First-principles data

alpha-yttrium disilicate [P-1], uniaxial strain ∥ [001]: -0.5% by r²SCAN -> mean atomic volume 11.9 Å³ per atom [experimental value: unstrained Y2Si2O7 (P-1): volume = 11.89 Å³/atom (diffraction)]
SrBaH2Br4 [P1], 50% unlike-species pairs, P1 ordering by PBE0 -> theoretical band gap 6.39 eV
TiZnCu2S4 [I-4] by HSE -> mean atomic volume 19.2 Å³ per atom
AlGa4AsP4 [Imm2] by DFT-LDA -> theoretical band gap 1.37 eV
La4GeZrO10 [Amm2], fixed La4HfZrO10 cell by GGA-PBEsol -> median of the optical transition energies 7.917 eV
RuCaBa2S6 [I4/m] by HSE (remark: doubtful: it includes the strain energy of another functional's geometry) -> formation energy from the elements -1.34 eV/atom
PtRh2Y3 [P4/mmm] by GGA-PBEsol -> formation energy from the elements -0.93 eV/atom
Co2Ni2AgAl5 [P2/m] by r2SCAN-L -> near-Fermi-level density of states (DOS, window half-width ≈ 0.2 eV) 0.499 states/eV per atom
Sr2RuPdZn [Imm2] by MACE-MPA-0 (machine-learned potential) -> formation energy from the elements -0.21 eV/atom
AuNi3S [Pm-3m] by r²SCAN -> polycrystalline shear modulus in the Voigt-Reuss-Hill approximation 33.74 GPa, Hill Young's modulus E_H 94.14 GPa, single-crystal elastic constant C11 332.4 GPa, single-crystal elastic constant C12 58.54 GPa, single-crystal elastic constant C44 5.71 GPa, Poisson's ratio ν_H in the Hill approximation 0.395
Ca4GeTe2S3 [C2] by r2SCAN0 -> theoretical min. direct gap 3.548 eV
Rh4Fe3Si [I4/mmm] by PET-OMat-S (machine-learned potential) -> mean atomic volume 13.3 Å³ per atom
scandium arsenate [P21/c] by r²SCAN -> formation energy from the elements -2.40 eV/atom
Mg2Cd3Se4Te [R3m] by PET-OMAD-S+D3(BJ) (machine-learned potential) -> polycrystalline shear modulus in the Voigt-Reuss-Hill approximation 12.26 GPa, Hill Young's modulus E_H 34.02 GPa, single-crystal elastic constant C11 71.74 GPa, single-crystal elastic constant C12 43.03 GPa, single-crystal elastic constant C13 36.55 GPa, single-crystal elastic constant C33 75.54 GPa
Cd4Se3Te [Cm], -1.2% biaxial strain in the (100) plane by vdW-DF-cx -> hole effective mass m_h* harmonically averaged over directions 0.181 m₀, elastic strain energy 1.794 meV per atom, mean in-plane stress (negative in compression) -0.835 GPa
V3GeN2 [P63/mmc] by r²SCAN (remark: doubtful: a missing or small moment may come from starting with too little spin, or none) -> volumetric mass density 6.614 g/cm3, mean nearest-neighbour distance 2.114 Å, cell length a 2.925 Å, length of lattice vector c 17.18 Å, first-shell ⟨d⟩ at the V site 2.031 Å
NiPd2Sn2Co3 [P-4m2] by MACE-MPA-0 (machine-learned potential) (remark: doubtful: it relaxed to a cell whose proportions differ from the given one's by over 8%) -> min. optical phonon freq. at Γ (imag. as negative) 42.03 1/cm
Cu2BaO3 [Cmmm] by r²SCAN -> formation energy from the elements -1.50 eV/atom
CuLaBaS2Se [Cmcm] by r²SCAN -> formation energy from the elements -1.95 eV/atom
Sn4Ge10SiC [P1], -2.25% biaxial strain in the (001) plane by PET-OMAD-S (machine-learned potential) -> elastic strain energy 8.541 meV per atom, mean in-plane stress (negative in compression) -2.604 GPa
ZnAl2SnN4 [Cm] by AM05+U (remark: doubtful: it includes the strain energy of another functional's geometry) -> configurational energy relative to the ordered Pm structure containing 46% unlike pairs -22.00 meV per atom
Cu5Rh [P2/m] by optB86b-vdW -> near-Fermi-level density of states (DOS, window half-width ≈ 0.2 eV) 0.584 states/eV per atom, maximum site-projected spin moment 0.064 Bohr magnetons
Ga2AuPd [P4/mmm] by mBEEF -> formation energy from the elements -0.38 eV/atom
Ni4Fe3Co [P4/mmm] by EAM (force field) -> min. optical phonon freq. at Γ (imag. as negative) 80.01 1/cm
Ir4CuNi3 [Amm2] by TM -> near-Fermi-level density of states (DOS, window half-width ≈ 0.4 eV) 1.296 states/eV per atom
lithium orthovanadate [P2/c] by GGA-PBEsol -> effective mass of electrons 3.26 m₀
Sn2PbRb2Se4 [C2/m] by DFT-LDA (remark: doubtful: it includes the strain energy of another functional's geometry) -> formation energy from the elements -0.70 eV/atom
Au3Li2La [P4/mmm] by HSE -> near-Fermi-level density of states (DOS, window half-width ≈ 0.2 eV) 0.388 states/eV per atom
Ga2AlN2P [Imm2], -0.5% biaxial strain in the (010) plane by r²SCAN -> absorption edge at α = 10 μm⁻¹ 3.401 eV, optical reflectivity at a wavelength of 589 nm 22.85 %, index of refraction at 589 nm 2.831, k at 589 nm 0.049, index of refraction at 193 nm 2.654, k at 193 nm 1.829
Cu3PdMg2 [R-3m] by EAM (force field) -> bulk modulus B 106 GPa
TiCd6O8 [Fm-3m], under an applied pressure of 4 GPa by MGGAC -> theoretical min. direct gap 1.134 eV
NbCuO3 [C2/m], uniaxially strained by +4.5% along [100], zero transverse strain by GGA-PBEsol -> elastic strain energy 7.629 meV per atom, tension-positive uniaxial stress 4.575 GPa